Computed values

With r2SCAN, we obtain for Fe23B6 in Cmmm a formation energy of -0.12 eV atom⁻¹.
Calculations on Sn3VMo3SbO16 in P2_1/m with r2SCAN yield a formation energy of -1.93 eV atom⁻¹.
Calculations on Cs6Ag3Ta2SbTe12 in Fddd with r2SCAN+rVV10 yield a computed E_gap of 0.26 eV.
When YRh (Pm-3m) is measured, the volume is 19.77 Å³/atom (diffraction). With r2SCAN, we obtain for CsCl-type YRh a mean atomic volume of 19.9 Å3/atom.
Calculations on Ba4AgTa3O12 in Im-3m with r2SCAN yield a shear modulus G of 66 GPa and an E-modulus of 171 GPa.
When Ag2GeS3 (Cmc21) is measured, the band gap is 1.98 eV (optical absorption edge). Calculations on Ag2GeS3 in Cmc2_1 with HSE06 yield a computed electronic band gap E_g with SOC included of 1.63 eV.
As measured, ScAl3C3 (P63/mmc) has a volume of 11.68 Å³/atom (diffraction). Calculations on ScAl3C3 in P6_3/mmc with r2SCAN yield a mean atomic volume of 11.6 Å3/atom.
With r2SCAN, we obtain for Pt2AuAl in P4/nmm a B_0 of 198 GPa.
Calculations on Eu3Ni7B2 in R-3m with r2SCAN yield a volumetric mass density of 8.98 g cm⁻³, a ΔE vs. competing phases of -32 meV per atom, a cohesive energy of 4.60 eV atom⁻¹ and a DOS at E_F of 0.51 per eV per atom.
Experiment gives As2Te3 (C2/m) a volume of 28.47 Å³/atom (diffraction). With r2SCAN+D4, we obtain for As2Te3 in P2_1/c a mean atomic volume of 31.4 Å3/atom.
Calculations on BaGeN2 in Cmce with r2SCAN+rVV10 yield a B_0 of 100 GPa.
Calculations on InPaO4 in P2/c with r2SCANh yield a net magnetization of 0.00 μB per atom.
With the study of adsorption in HSE06 (starting from r2SCAN's structures), we obtain for K2PdC2(10-10) in P-3m1 (slab: large) a ΔE_H* (HSE06) of 0.68 eV.
Calculations on Mg2TiGeO6 in R3 with r2SCAN yield a mean atomic volume of 10.0 Å3/atom.
With r2SCAN, we obtain for PbSnO3 in Ima2 a net magnetization of 0.00 μB per atom.
With HSE06+D3, we obtain for Cs8Li5Cu3Te8 in P222 a computed smallest valence-to-conduction band separation at the same k-point of 2.27 eV, a computed electronic band gap E_g with SOC included of 1.93 eV, a volumetric mass density of 5.18 g cm⁻³ and a ΔE vs. competing phases of 22 meV per atom.